Simulation summary

formula  space group  case  measured  theory  remark  result
GeO  Pmn2_1  2D form, layer count 4  -  rVV10  -  cleavage energy E_cl 0.45 J m⁻²
intermetallic IrCo7  R-3m  (11-20) slab, 3.8 Å thick film  -  GGA-PBEsol  -  vacuum work function 4.56 eV
BaLaNO  R3m  (11-20) slab, 11.3 Å thick film  -  HSE  -  average nearest-neighbor distance 2.360 Å; z_max − z_min of the slab's atomic positions 9.731 Å; minimum interatomic distance 2.237 Å
scandium silver telluride ScAgTe2  R3m  (11-20) slab, 4.2 Å thick film  -  HISS+SOC  -  computed lowest direct bandgap 2.663 eV
intermetallic BaPtGa3  I4mm  -  -  r²SCAN+D3(BJ)+SOC  doubtful: it includes the strain energy of another functional's geometry  ΔH_f -0.69 eV atom⁻¹
orthorhombic perovskite NaOsO3  -  -  band gap = 0.1 eV (extrapolated to 0 K, by optical conductivity)  vdW-DF-cx  -  computed band gap E_g 0.00 eV
Ta3V3SiGe2  P-62m  -  -  HSE  -  ΔH_f -0.65 eV atom⁻¹
YPd3Au4  C2/m  neutral Y interstitial, 32-atom cell, from the pure elements  -  HSE  doubtful: it includes the strain energy of another functional's geometry  E_f -1.28 eV
niobium chromium silicide Nb4CrSi3  I4/mcm  (101) slab, 10.9 Å thick film  -  HISS  -  computed band gap E_g 0.00 eV
lithium arsenide LiAs  P2_1/c  neutral arsenic vacancy (site 1 of 2), 32-site supercell  -  GGA-PBEsol  -  average displacement of first-nearest-neighbor atoms away from the defect site -0.035 Å; maximum atomic displacement in the host lattice 0.540 Å
InAl5P4Sb2  P1  arsenic-for-phosphorus substitution (site 2 of 4), 1 in every 12 substituted  -  TM  doubtful: it includes the strain energy of another functional's geometry  energy of substitution 0.12 eV
Sc4C3  I-43d  Mo substituting for Sc, 1 in 16  -  r²SCAN  -  computed widest DOS gap near the Fermi level E_F 0.236 eV; computed energy of the lowest unoccupied state relative to the highest occupied state 0.000 eV